DFT results

formula & symmetry & case & functional & theoretical energy band gap [eV] & lab value \\
\hline
α-GaN & - & -2% biaxial strain in the (10-10) plane & AM05 & 2.1 & unstrained GaN (hexagonal, P63mc): band gap 3.4 eV \\
Cd$_{2}$STe$_{3}$Zn$_{2}$ & Amm2 & - & RS-DDH & 1.2 & - \\
OSnZn$_{3}$ & Pm$\bar{3}$m & - & WC & 0.0 & - \\
TiW2Al2 & P4/mbm & - & HSEsol+SOC & 0.0 & - \\
SSeZn$_{2}$ & P3m1 & at 4 GPa & DFT (r2SCAN) & 2.3 & - \\
MgO$_{3}$Si & R3c & at 3 GPa & hybrid DFT (HSE06) & 7.7 & MgO3Si (enstatite, Pbca) at ambient pressure: band gap 8.8 eV (300 K, normal-incidence specular reflectance) \\
Ca2CuIn & P4/mmm & - & LAK & 0.0 & - \\
Ge$_{2}$O$_{8}$SiSn & C2/m & - & hybrid DFT (HSE06) & 4.0 & - \\
IrSb$_{2}$ & Fm$\bar{3}$m & - & hybrid DFT (HSE06) & 0.0 & IrSb2 (P21/c): band gap 0.98 eV (polycrystal, from high-temperature transport measurements) \\
C$_{4}$Cs$_{2}$KPt$_{2}$Rb & Cm & -3% biaxial strain in the (010) plane, other dimensions held & DFT (PBEsol) & 1.0 & - \\
As$_{6}$Ga$_{5}$In & P3m1 & - & B3LYP & 1.1 & - \\
CaMn$_{2}$NP & Cmcm & - & hybrid DFT (HSE06) & 0.0 & - \\
Cr$_{4}$MoSc & F$\bar{4}$3m & - & AM05+SOC & 0.0 & - \\
BaPt3Si2 & P6/mmm & on the lattice of BaPt3Ge2 & hybrid DFT (HSE06) & 0.0 & - \\
Heusler HfPd2Sn & Fm-3m & +0.8% biaxial strain in the (001) plane & BEEF-vdW & 0.0 & - \\
CuNi$_{3}$ & I4/mmm & - & TM & 0.0 & - \\